LiH3O2 in #12, under biaxial strain of +1.5% in the (001) plane, other dimensions fixed by HSE06+D3 -> calculated smallest direct gap 6.922 eV, elastic strain energy 0.533 meV per atom, mean in-plane stress σ_∥ (positive = tensile) 1.506 GPa
Al3B2Sb5 in #119 by HSE12 -> calculated smallest direct gap 0.950 eV
Zn3Hg5S8 in #6, at the lattice parameters of Zn3Cd5S8 by HSE06 -> calculated smallest direct gap 1.245 eV
CdHg3Zn3Te7 in R3m, +2.4% biaxial strain in the (0001) plane, other dimensions held by HSE06 -> calculated smallest direct gap 0.641 eV
TlPbBr3 in #62 by evGW0@PBEsol -> calculated smallest direct gap 3.806 eV
BaAgP in #194 by HSE06 -> calculated smallest direct gap 1.319 eV
LuWN3 in #161 by DD-RSH-CAM -> calculated smallest direct gap 2.459 eV
InGaZnO4 in #160 by r2SCANh -> calculated smallest direct gap 2.621 eV [lab value: InGaZnO4 (R-3m): band gap = 3.27 eV (powder, optical gap)]
pseudowollastonite-type SrSiO3 by PBE0 -> calculated smallest direct gap 7.201 eV
GeSi5 in #164, +1% uniaxial strain parallel to [0001] by HSE06@PBE -> calculated smallest direct gap 1.788 eV
KBe2BO3F2 in #155, initial space group R32 by HSE06 -> calculated smallest direct gap 8.201 eV [lab value: optical gap = 8.45 eV (UV absorption edge)]
Zr5SSe9 in #156, -3% equibiaxial strain in (0001) by HSEsol -> calculated smallest direct gap 1.512 eV
NiPt3S4 in Fmmm by HSE06 -> calculated smallest direct gap 1.235 eV
K4Li2AlGaP4 in #23 by PBEsol -> calculated smallest direct gap 1.834 eV
Na2AlBO4 in #82 by HSE06 -> calculated smallest direct gap 6.739 eV
TiSn3O8 in #71, +2% equibiaxial strain in (001) by DD-PBE0 -> calculated smallest direct gap 3.532 eV
SnSeS in #156 by HSE06+D3(BJ) -> calculated smallest direct gap 1.680 eV
AlGaP2Te4Se4 in #1, -0.5% uniaxial strain parallel to [100] by HSE06 -> calculated smallest direct gap 1.471 eV, elastic strain energy 0.109 meV per atom, uniaxial stress σ (positive in tension) -0.205 GPa
InAl3Sb3As in #156, under biaxial strain of +2% in the (11-20) plane, other dimensions fixed by HSE06 -> calculated smallest direct gap 0.234 eV, elastic strain energy 9.954 meV per atom, mean in-plane stress σ_∥ (positive = tensile) 2.570 GPa
SiCl3 in #148, at 0.5 gigapascals by rev-vdW-DF2 -> calculated smallest direct gap 5.046 eV
Sr3In2O6 in I4/mmm by HSE06 -> calculated smallest direct gap 3.191 eV, median of the energy distribution of optical transitions 9.834 eV
Ba2PbS3 in P-3m1 by HSE06 -> calculated smallest direct gap 2.826 eV
AgAsF4 in #123 by RS-DDH -> calculated smallest direct gap 4.352 eV, median of the energy distribution of optical transitions 10.18 eV
HfO2 in #137, [001]–[110] shear strain: +4.5% by PBEsol -> calculated smallest direct gap 4.611 eV [lab value: unstrained HfO2 (monoclinic, P21/c): smallest direct gap = 5.61 eV (powder, 300 K, diffuse reflectance)]